Computed values

r2SCAN run on monoclinic Sn₃Ni₄Si (P2₁/m, no. 11) finished: shear modulus = 49 GPa, Young's modulus = 129 GPa
HSE06 with spin-orbit coupling where it matters, at 300 K run on spinel In₂ZnO₄ (Fd3̄m, no. 227) finished: density-of-states mass of the electrons in HSE06 = 0.24 mₑ
r2SCAN run on V5Se4 (C2/m), (20-1) surface finished: ionization energy = 4.01 eV
r2SCAN run on monoclinic Zr₆ON₅ (C2/m, no. 12) finished: calculated band gap = 0.00 eV
r2SCAN run on GdNiZn (Pnma) finished: shear modulus = 22 GPa, Young's modulus = 61 GPa
r2SCAN run on triclinic Sc₄CoZn₃Ag₈F₂₈ (P1̄, no. 2), (101) surface plane finished: surface energy = 0.48 J/m²
r2SCAN run on Li2Mg6Cu (P-3m1) finished: volume = 19.3 Å³ per atom
the study of adsorption in HSE06+D4 (starting from r2SCAN+rVV10's structures) run on tetragonal Ga₂GeSe (I4̄2d, no. 122), (110) surface plane finished: adsorption energy of CO by HSE06+D4 = -0.38 eV
G0W0 with the Bethe-Salpeter equation (from r2SCAN) run on tetragonal ZnCN₂ (I4̄2d, no. 122) (remark: estimated for the indirect exciton, with the direct one at 5.33 eV) finished: calculated optical gap by G0W0 and the Bethe-Salpeter equation = 4.89 eV; vs experimental value: band gap 4.32 eV (indirect gap)
r2SCAN run on hexagonal Ga₃Cu₂La (P6/mmm, no. 191) finished: shear modulus = 52 GPa, Young's modulus = 131 GPa
r2SCAN run on Rb16CuHg7F32 (Pmmm), (110) surface finished: surface energy = 0.25 J/m²
r2SCAN run on cubic Cu₄HfMg (F4̄3m, no. 216), (100) surface plane finished: surface energy = 1.81 J/m²
r2SCAN+D4 run on Zn2TeCl3 (P21/c) finished: volume = 26.4 Å³ per atom
r2SCAN run on Sc4TiN4 (I4/m) finished: shear modulus = 124 GPa, Young's modulus = 301 GPa
r2SCAN run on rhombohedral Zn₂TeSe (R3m, no. 160) finished: density = 5.46 g/cm³, energy above competing phases = 31 meV/atom, cohesive energy = 2.61 eV/atom
r2SCAN run on hexagonal ZrNi₂Ge (P6₃/mmc, no. 194), (202̄3) surface plane finished: surface energy = 2.14 J/m²